Q: What does DFT (r2SCAN) give for Be2SnSiAs4 in P2_1, #4?
A: The E_f is -0.25 eV/atom.

Task: estimate the r²SCAN+rVV10 result for Cd6SnSe8 in F-43m.
Answer: E_f -0.60 eV/atom

Task: estimate the r²SCAN+rVV10 result for pyrite-type PtBi2 (NSP calculation).
Answer: bulk modulus 97 GPa

Task: estimate the DFT (r2SCAN) result for Pb2BeSi2O7 in P-42_1m, #113.
Answer: bulk modulus 100 GPa

Q: What does hybrid DFT (HSE06) give for CuMg2InW4O16 in P2/c, #13?
A: The calculated band gap with SOC is 2.18 eV, the ρ is 7.41 g cm⁻³ and the energy relative to competing phases is 19 meV per atom.

Q: What does DFT (r2SCAN) give for Sc4Zr2Ti3Al19 in Pmmm, #47?
A: The E_f is -0.49 eV/atom.

Task: estimate the DFT (r2SCAN) result for B3AsO6 in P2_12_12_1, #19.
Answer: ρ 2.47 g cm⁻³ and E_coh per atom 6.05 eV/atom

Task: estimate the DFT (r2SCAN) result for the (0001) surface of MgAl2Ge2 in P-3m1.
Answer: surface energy 0.64 J m-2

Task: estimate the r²SCANh result for Zn15PbGe8Si8As32 in P-4, #81 (NSP calculation).
Answer: average volume per atom 22.3 Å3/atom

Task: estimate the DFT (r2SCAN) result for Y2MgRe3 in P63/mmc.
Answer: magnetic moment per atom 0.00 μB/atom

Q: What does DFT (r2SCAN) give for LiTb6Mg22 in R3m?
A: The bulk modulus is 42 GPa.

Q: What does DFT (r2SCAN) give for In3Ti8O4Te8 in P4/mmm?
A: The ρ is 5.44 g cm⁻³, the energy relative to competing phases is 40 meV per atom, the E_coh per atom is 4.64 eV/atom and the total density of states (TDOS) at E_F is 0.25 per eV per atom.

Task: estimate the DFT (r2SCAN) result for Ti5PtB8 in Pmmm, #47.
Answer: E_f -1.07 eV/atom

Task: estimate the DFT (r2SCAN) result for Mn40Fe15P in P1, #1.
Answer: magnetic moment per atom 0.00 μB/atom

Q: What does r²SCAN+rVV10 give for a (110) slab of pseudobrookite-type Sc2TiO5?
A: The ionization energy is 6.45 eV.

Q: What does DFT (r2SCAN) give for the (010) surface of Rb4Fe16GeTe19 in C2?
A: The surface energy is 0.05 J m-2.

Q: What does DFT (r2SCAN) give for Sc6Pd6CuAl16 in Fm-3m, #225?
A: The bulk modulus is 120 GPa.

Q: What does r²SCAN+rVV10 give for Ba8Sb2Te2S3 in C2/m, #12?
A: The bulk modulus is 30 GPa.

Task: estimate the r²SCAN+U result for Ga3CrO6 in P2_1/m, #11.
Answer: calculated smallest direct gap 2.54 eV

Q: What does DFT (r2SCAN) give for Zr4O in P6_3/mmc, #194?
A: The magnetic moment per atom is 0.00 μB/atom.

Task: estimate the hybrid DFT (HSE06) result for Ce4PdO9 in Fmmm.
Answer: calculated smallest direct gap 2.33 eV

Q: What does DFT (r2SCAN) give for ZrTi3O8 in P2/c, #13?
A: The modulus of rigidity (G) is 85 GPa and the E is 223 GPa.

Q: What does hybrid DFT (HSE06) give for La2AlP3 in Pnma, #62?
A: The E_f is -1.40 eV/atom.

As measured, CaTa2O6 (phase not stated) has a band gap of 4.0 eV.
Q: What does hybrid DFT (HSE06) give for CaTa2O6 in Pmc2_1, #26?
A: The calculated bandgap is 4.56 eV.

Q: What does DFT (r2SCAN) give for TiRu2OsAl2 in Cmmm, #65?
A: The average volume per atom is 13.7 Å3/atom.

Q: What does DFT (r2SCAN) give for Ag3Zn4F12 in Im-3, #204?
A: The average volume per atom is 12.9 Å3/atom.

Task: estimate the DFT (r2SCAN) result for Sc2InN in P6_3/mmc, #194.
Answer: bulk modulus 108 GPa

In experiments on SnS (Pnma), the smallest direct gap is 1.33 eV (orthorhombic layered, single crystal, 300 K, spectroscopic ellipsometry), the band gap is 1.1 eV and the density is 5.197 g/cm³ (herzenbergite, calculated from X-ray cell).
Task: estimate the HSE06+D3 result for SnS in Pnma, #62.
Answer: calculated smallest direct gap 1.18 eV, calculated band gap with SOC 0.47 eV, ρ 5.47 g cm⁻³ and energy relative to competing phases 9 meV per atom

Q: What does DFT (r2SCAN) give for a (010) slab of YNi4Ge in Cmmm, #65 (remark: on the Ni side of (010), with the saddle 0.08 eV below the gas)?
A: The energy barrier for dissociating gaseous NH3 on the surface (r²SCAN) is 0.00 eV.

Q: What does DFT (PBEsol) give for BaSc21B24Sb6N6 in P-62m, #189?
A: The E_f is -1.09 eV/atom.

Q: What does DFT (r2SCAN) give for a (310) slab of MgCd2O3 in Cmc2_1, #36?
A: The surface energy is 1.09 J m-2.

Q: What does DFT (r2SCAN) give for Ta3Ru in Immm, #71?
A: The bulk modulus is 239 GPa.